DFT results

β-Li3PO4 (Pmn21) | DFT (r2SCAN) | atomic volume: 10 Å³/atom; vs expt.: volume 9.72 Å³/atom (diffraction)